With hybrid DFT (HSE06), we obtain for MgGeN2 [R-3m] a computed band gap of 3.7 eV. In the lab, MgGeN2 (Pna21) shows a band gap of 4.28 eV (film, optical transmittance).
Calculations on monoclinic Ge$_{4}$Ir$_{2}$PdRu [Pm, No. 6] with SevenNet-0 (machine-learned potential) (remark: doubtful: it relaxed to a cell whose proportions differ from the given one's by over 8%) yield a Hill shear modulus of 23.39 GPa, a polycrystalline Young's modulus (Hill) of 66.28 GPa, a ν (Hill average) of 0.417, an isotropic aggregate V$_{P}$ of 3.790 km/s, an isotropic aggregate V$_{S}$ of 1.433 km/s and a Debye temperature derived from elastic moduli of 191.8 K.
With MEAM (force field), we obtain for NTi ((110) biaxial strain, ε$_{∥}$ = +1.5%, ε$_{⊥}$ = 0) a lowest q = 0 optical phonon frequency ν$_{opt}$ (minus sign if imaginary) of 502.8 cm-1.
Calculations on orthorhombic ClCuMgP [Pmm2, No. 25] (-0.75% uniaxial strain parallel to [100]) with PW91 yield an electronic density of states near the Fermi level (within about 0.2 eV) of 0.246 states/eV per atom, a mean Fermi speed of 4.677 10⁵ m/s, a strain energy E$_{s}$ of 0.143 meV per atom and a uniaxial stress (tension positive) of -0.336 GPa.
Calculations on tetragonal SSb$_{2}$ [P4/nmm, No. 129] with PBE+D3(BJ) yield a crystallographic density D$_{x}$ of 6.497 g/cc, an average nearest-neighbor distance ⟨d$_{NN}$⟩ of 2.885 angstrom, a cell parameter a of 3.724 angstrom, a c-axis lattice parameter of 10.16 angstrom and an average distance from the S site to its 4 nearest neighbors of 2.783 angstrom.
With bond-order (force field), we obtain for AsGa (+1.6% uniaxial strain parallel to [110]) a cell volume per atom of 23 Å3/atom. In the lab, unstrained AsGa (F-43m) shows a volume of 22.59 Å³/atom (diffraction).
With DFT (PBEsol), we obtain for hexagonal PTa [P-6m2, No. 187] a crystallographic density D$_{x}$ of 11.36 g/cc, an average nearest-neighbor distance ⟨d$_{NN}$⟩ of 2.519 angstrom, a cell parameter a of 3.284 angstrom, a c-axis lattice parameter of 3.318 angstrom and an average distance from the P site to its 6 nearest neighbors of 2.519 angstrom. As measured, PTa (tetragonal, I41md) has a density of 11.15 g/cm³ (theoretical density).
With PET-MAD-S 1.6 (machine-learned potential), we obtain for monoclinic S$_{2}$Se$_{2}$TiW [Cm, No. 8] (remark: doubtful: it includes the strain energy of another functional's geometry) a formation enthalpy of -1.0 eV/atom.
With DFT (r2SCAN), we obtain for monoclinic C$_{3}$GeSi$_{3}$Sn [Cm, No. 8] (+1.5% (001) biaxial strain) a cell parameter a of 12.92 angstrom, a unit-cell parameter b of 3.406 angstrom, a c-axis lattice parameter of 5.912 angstrom, a crystallographic density D$_{x}$ of 4.507 g/cc, an average nearest-neighbor distance ⟨d$_{NN}$⟩ of 1.986 angstrom and a shortest Si nearest-neighbour distance of 1.887 angstrom.
Calculations on Ba2HfZrAs4 [P4mm] with DFT (PBEsol) yield a cell volume per atom of 30 Å3/atom.
Calculations on InAlN2 [P3m1] (+1% biaxial strain in the (0001) plane) with PET-OMat-S (machine-learned potential) yield a cell volume per atom of 13 Å3/atom.
Calculations on orthorhombic ordered AlP$_{0.75}$As$_{0.25}$ [Amm2, No. 38] with r2SCAN+D4 yield a formation enthalpy of -0.7 eV/atom.